orthorhombic AlV3Ti2 (space group Amm2, no. 38) | r²SCAN | volume: 14.9 Å³ per atom
triclinic RbICl(100) surface (space group P-1, no. 2), 9.1 Å film | r2SCAN+D3(BJ)-ATM | surface energy γ: 0.23 J/m²
Ca3SiO (space group Imma), Ta substituting for Ca (10-fold site), 1 in 18 | HSE06 (remark: doubtful: it includes the strain energy of another functional's geometry) | substitutional energy: 3.67 eV
Hf2Sn (space group I4/mmm), (001) surface, 4.8 Å film | mBEEF | N(E) within ~0.2 eV of EF: 1.373 states/eV per atom
rhombohedral Al7NAs6 (space group R3, no. 146), neutral Al vacancy defect (site 3 of 3), 42-atom cell | PBEsol (remark: doubtful) | net spin magnetization integrated over the cell: 0.242 μ_B | largest local spin magnetic moment μ_spin: 0.047 μ_B
Ti5ZnGa2 (space group C2/m), Hg substituting for Zn, 1 in 4 | r²SCAN | cell parameter a: 5.676 Å | cell length b: 5.675 Å | c-axis length: 8.425 Å | doped-site bond distance d_avg, averaged over the 12 nearest neighbours: 2.902 Å | per-atom volume change ΔV/V0: 1.138 %
MgAg3ZnGa (space group P21/m), (100) surface, 14.8 Å film | r2SCAN+SOC (remark: doubtful: it includes the strain energy of another functional's geometry) | surface energy γ: 1.02 J/m²
cubic AlAg(001) surface (space group Fd-3m, no. 227), 8.0 Å film | PBEsol | surface energy γ: 1.19 J/m²
monoclinic ordered Ta0.5Nb0.5As1.25P0.75 (space group Cm, no. 8), neutral As-on-P antisite defect (next to 3 As, 2 Nb and 1 Ta), 36-atom cell | rev-vdW-DF2 | theoretical E_LUMO − E_HOMO: 0.000 eV
tetragonal SnLa4Se3(100) surface (space group I4/mmm, no. 139), 15.4 Å film | vdW-DF-C09 | N(E) within ~0.2 eV of EF: 0.478 states/eV per atom
Y3Au2Ga (space group P4/mmm) | r2SCAN+SOC | theoretical Eg: 0.00 eV
triclinic Al2Fe3Si3 (space group P-1, no. 2), Sn atom occupying a Si lattice site (11-fold site), 8.33% Sn | DD-r2SCANH | theoretical largest Eg near the Fermi energy: 0.575 eV | theoretical E_LUMO − E_HOMO: 0.575 eV [measured: undoped Al2Fe3Si3 (P-1): band gap 0.18 eV (polycrystal, Arrhenius plot of resistivity)]